{"compound": "GdPt₃", "space_group": "Pm3̄m", "system": "in the unit cell of GdIr₃", "method": "WC", "magnetic moment per atom [μB/atom]": 1.76}
{"compound": "Li3AgCr2O6", "space_group": "C2/m", "method": "DFT (r2SCAN)", "magnetic moment per atom [μB/atom]": 0.33}
{"compound": "SmRuSi", "space_group": "P4/nmm", "system": "under biaxial strain of +2.4% in the (001) plane", "method": "DFT-PBEsol", "magnetic moment per atom [μB/atom]": 2.02, "experimental value": "unstrained SmRuSi (P4/nmm): saturation moment per atom 0.05 μB (magnetization)"}
{"compound": "TiWS₃Te", "space_group": "P3m1", "method": "DFT-PBE", "magnetic moment per atom [μB/atom]": 0.08}
{"compound": "CaCu5-type LaCo₅", "space_group": "P6/mmm", "system": "under 9 GPa", "method": "DFT-PBEsol", "magnetic moment per atom [μB/atom]": 1.08, "experimental value": "LaCo5 (CaCu5 type, P6/mmm) at ambient pressure: saturation moment per atom 1.18 μB"}
{"compound": "ZnNi₂O₄", "space_group": "Imma", "system": "under uniaxial strain of -2.25% in the [100] direction", "method": "DFT-PBE", "magnetic moment per atom [μB/atom]": 0.12}
{"compound": "cobalt(II) selenide", "space_group": "Cmcm", "system": "under biaxial strain of +1% in the (001) plane", "method": "DFT-PBE", "magnetic moment per atom [μB/atom]": 0.00}
{"compound": "Bi2MnFeO6", "space_group": "R3", "method": "DFT-PBE", "magnetic moment per atom [μB/atom]": 0.10}